{"compound": "MnHf₂CrZr₂", "space_group": "No. 63", "system": "cell parameters taken from Zr₂CrTi₂Mn", "method": "HSE06", "remark": "doubtful: it relaxed to a cell whose proportions differ from the given one's by over 8%", "calculated E_g [eV]": 0.0}
{"compound": "GaNiCo₂", "space_group": "No. 123", "system": "moments alternating up-down-up-down", "method": "r2SCAN", "density of states within about 0.4 eV of the Fermi energy [states/eV per atom]": 1.027, "maximum atom-resolved spin moment [Bohr magnetons]": 1.579, "total energy relative to the calculation initialised with parallel magnetic moments [meV per Co atom]": 207.2}
{"compound": "FeSr₂AsO₆", "space_group": "No. 87", "system": "treated as non-magnetic", "method": "LDA", "energy relative to the ferromagnetically initialized state [meV per Fe atom]": 778.0}
{"compound": "CoAgAl2", "space_group": "Fm-3m", "system": "at 7.5 GPa", "method": "PBEsol", "density of states within about 0.2 eV of the Fermi energy [states/eV per atom]": 0.539, "⟨v_F⟩ [10⁵ m/s]": 5.503}
{"compound": "C₄₀H₂₄S₂", "space_group": "No. 2", "system": "at p = 2 GPa", "method": "SCC-DFTB+LJ (tight binding)", "calculated lowest direct band-gap energy E_dir [eV]": 0.956, "observed": "C40H24S2 (P-1): optical gap = 1.81 eV (film, UV-vis absorption onset)"}
{"compound": "RaMoF6", "space_group": "R-3m", "system": "-2% biaxial strain in the (11-20) plane", "method": "r2SCAN", "unit-cell edge length a [Å]": 7.559, "lattice parameter c [Å]": 7.304, "density [g/cm^3]": 5.912, "average nearest-neighbor distance [Å]": 2.060, "d_min(F–first shell) [Å]": 1.939, "distance from F to its farthest first-shell neighbor [Å]": 1.971}
{"compound": "Ge₂PbS₃", "space_group": "No. 164", "method": "LAK", "calculated lowest direct band-gap energy E_dir [eV]": 0.643}
{"compound": "NiCo₂Ta", "space_group": "No. 119", "method": "PBEsol", "density of states within about 0.2 eV of the Fermi energy [states/eV per atom]": 0.818, "⟨v_F⟩ [10⁵ m/s]": 2.313, "spin polarisation near the Fermi level [%]": -45.86, "maximum atom-resolved spin moment [Bohr magnetons]": 0.900}
{"compound": "RbCsO₈BrCl", "space_group": "No. 160", "method": "MACE-MPA-0+D3(BJ) (machine-learned potential)", "volume [Å3/atom]": 19}
{"compound": "TiPt", "space_group": "No. 62", "method": "EAM (force field)", "remark": "doubtful: it relaxed to a cell whose proportions differ from the given one's by over 8%", "volume [Å3/atom]": 16, "observed": "TiPt (Pm-3m): volume = 16.26 Å³/atom (diffraction)"}
{"compound": "In₄CuAg₂", "space_group": "No. 12", "system": "at p = 3 GPa", "method": "r2SCAN", "unit-cell edge length a [Å]": 12.35, "lattice parameter b [Å]": 4.298, "lattice parameter c [Å]": 5.693, "density [g/cm^3]": 8.617, "average nearest-neighbor distance [Å]": 2.654, "d_min(Cu–first shell) [Å]": 2.619}
{"compound": "C₄H₆N₂S₂Sn", "space_group": "No. 59", "method": "HSE06+D3", "calculated lowest direct band-gap energy E_dir [eV]": 5.071}
{"compound": "PtMn₃", "space_group": "No. 115", "system": "under uniaxial strain of +0.8% in the [100] direction", "method": "r2SCAN", "total magnetic moment per atom [μ_B/atom]": 0.0}
{"compound": "SnFe₃", "space_group": "No. 194", "system": "under uniaxial strain of +1% in the [11̄00] direction", "method": "PBEsol", "total magnetic moment per atom [μ_B/atom]": 1.6, "observed": "unstrained SnFe3 (P63/mmc): saturation moment per atom = 1.7 μB (single crystal, 2 K, SQUID magnetometry)"}
{"compound": "LiNbPt2", "space_group": "P4/mmm", "method": "TPSS", "remark": "doubtful", "⟨v_F⟩ [10⁵ m/s]": 5.467}
{"compound": "Pd₃Ag₅", "space_group": "No. 10", "method": "PBEsol", "remark": "without LO-TO splitting", "highest-frequency Γ mode without LO–TO splitting [cm⁻¹]": 201}
{"compound": "CuO", "space_group": "Cmce", "method": "rev-vdW-DF2", "volume [Å3/atom]": 10, "observed": "CuO (C2/c): volume = 10.11 Å³/atom (diffraction)"}
{"compound": "Nb₂SrBa₃O₉", "space_group": "No. 164", "system": "[0001], [112̄0] shear strain component = +6.75%", "method": "r2SCAN", "average nearest-neighbor distance [Å]": 2.150, "d_min(Nb–first shell) [Å]": 1.875, "distance from Nb to its farthest first-shell neighbor [Å]": 1.912}
{"compound": "Sn₂Cu₃Au₃", "space_group": "No. 47", "method": "WC", "density of states within about 0.2 eV of the Fermi energy [states/eV per atom]": 0.336}
{"compound": "Ge2TeSe", "space_group": "P4/mmm", "method": "SCAN+rVV10", "volume [Å3/atom]": 24}
{"compound": "InBi", "space_group": "P4/nmm", "system": "-3.6% biaxial strain in the (100) plane", "method": "HSE06", "calculated E_g [eV]": 0.0}
{"compound": "Ta2CoPt2CuAl2", "space_group": "P-4m2", "method": "N12", "total magnetic moment per atom [μ_B/atom]": 0.1}
{"compound": "CsBr", "space_group": "No. 221", "system": "cell parameters taken from TlBr", "method": "WC", "calculated E_g [eV]": 4.5, "observed": "unstrained CsBr (CsCl type, Pm-3m): band gap = 7.3 eV (mostly low-temperature values)"}
{"compound": "Xe", "space_group": "No. 225", "method": "r2SCAN+D3(BJ)", "remark": "doubtful", "direction-averaged hole mass m_h (harmonic mean) [m_0]": 1.520}
{"compound": "AgMnSe2", "space_group": "R3m", "method": "SCAN", "total magnetic moment per atom [μ_B/atom]": 1.0}
{"compound": "Zn₃Mg₃S₄Se₂", "space_group": "No. 156", "method": "LDA", "electron effective mass [m_0]": 0.18}
{"compound": "RhSrBaH₅", "space_group": "No. 44", "system": "under uniaxial strain of -2.4% in the [100] direction", "method": "PBEsol", "volume [Å3/atom]": 14}
{"compound": "SeOCl₂", "space_group": "No. 11", "system": "at p = 1 GPa", "method": "HSE06+D3(BJ)", "energy at which optical absorption first reaches 10 per micrometre [eV]": 4.427, "reflectance (589 nm) [%]": 12.49, "n(589 nm)": 2.093, "k at 589 nm": 0.000, "n(193 nm)": 1.497, "k at 193 nm": 1.173}
{"compound": "Cs₂SiH₆", "space_group": "No. 225", "system": "under uniaxial strain of +1% in the [001] direction", "method": "LDA", "calculated lowest direct band-gap energy E_dir [eV]": 2.684}
{"compound": "InPd₆Y₂", "space_group": "No. 164", "method": "r2SCAN", "remark": "doubtful", "density of states within about 0.2 eV of the Fermi energy [states/eV per atom]": 0.372}
{"compound": "Rb₃SbBr₆", "space_group": "No. 225", "method": "WC", "ΔH_f [eV atom⁻¹]": -1.6}
{"compound": "BiAs₂InSe₂Te₄", "space_group": "No. 6", "system": "+3% isotropic strain within the (001) plane", "method": "r2SCAN+rVV10", "volume [Å3/atom]": 30}